Simulation summary

Q: What does PBEsol give for zeta′-Au5Sn (+1.5% biaxial strain in the (0001) plane, other dimensions held) (remark: doubtful: the k-mesh, or the interpolation on it, may be too coarse)?
A: The strain energy is 7.320 meV/atom and the direction-averaged in-plane stress σip (positive for tension) is 4.236 GPa.

Task: estimate the PET-OMAD-S (machine-learned potential) result for LiGeSi [R3m].
Answer: formation energy per atom -0.09 eV atom⁻¹

Q: What does PET-OMat-S (machine-learned potential) give for TaVO4 [Cmmm]?
A: The mean atomic volume is 11.5 Å^3/atom.

Q: What does r2SCAN give for ordered Si0.5Ge0.5 [Imm2] (+1% biaxial strain in the (010) plane)?
A: The electron band mass is 0.26 m0.

Q: What does AM05 give for TaWS2Se2 [P3m1]?
A: The average DOS within approximately ±0.4 eV of the Fermi level is 0.343 states/eV per atom.

Task: estimate the PBEsol result for manganese silver aluminum carbide (Mn6AgAlC2) [P4/mmm].
Answer: density 7.285 g/cm³, average nearest-neighbor distance 2.058 Å, lattice parameter along the a axis 3.802 Å, c 7.703 Å and average Ag-site bond length (12 nearest neighbors) 2.774 Å

Task: estimate the LDA result for Pt3Se4Te2 [P-3m1] (P-3m1 order with 67% unlike pairs).
Answer: average DOS within approximately ±0.2 eV of the Fermi level 0.366 states/eV per atom

Task: estimate the MACE-MPA-0 (machine-learned potential) result for Co3FeSi4 [R3] (remark: without LO-TO splitting).
Answer: maximum zone-center phonon frequency (no LO-TO splitting) 411 cm-1

Task: estimate the PBEsol+D3(BJ) result for 10H-ZnS (at 4.5 GPa).
Answer: electron band mass 0.18 m0
In experiments on ZnS (F-43m) at ambient pressure, the electron mass is 0.2 m_e (infrared cyclotron resonance in pulsed fields).

Task: estimate the PBE result for ordered W0.5Mo0.5N [P-3m1] (-1.5% biaxial strain in the (0001) plane).
Answer: lattice parameter along the a axis 2.816 Å, c 5.800 Å, density 12.83 g/cm³, average nearest-neighbor distance 2.176 Å, d_min(N–first shell) 2.174 Å and longest center-to-vertex distance in the N coordination polyhedron 2.182 Å

Task: estimate the PBEsol result for YTi2S4I [P4/mmm].
Answer: mean atomic volume 24.6 Å^3/atom

Q: What does SCAN give for Ta2Nb2CN3 [P3m1]?
A: The average DOS within approximately ±0.2 eV of the Fermi level is 0.249 states/eV per atom.

Q: What does r2SCAN give for Cs2TiF6 [P-3m1] (+1.2% uniaxial strain along [1-100])?
A: The strain energy is 0.168 meV/atom and the stress along the uniaxial loading direction (positive for tension) is 0.411 GPa.

Task: estimate the PBE result for tantalum oxide (Ta2O5) [Cmmm] (-1.5% biaxial strain in the (001) plane).
Answer: lattice parameter along the a axis 3.813 Å, b-axis lattice constant 12.95 Å, c 3.897 Å, density 7.625 g/cm³, average nearest-neighbor distance 1.930 Å and d_min(O–first shell) 1.889 Å
Experimentally, unstrained Ta2O5 (rhombic) has a density of 8.2 g/cm³.

Q: What does LDA give for scandium gallium aluminum oxide (ScGa2AlO6) [Cm] (+3% biaxial strain in the (001) plane)?
A: The direction-averaged in-plane stress σip (positive for tension) is 9.684 GPa.

Q: What does rigid-ion Morse (force field) give for Mg4TiSiO8 [P3m1]?
A: The mean atomic volume is 11.3 Å^3/atom.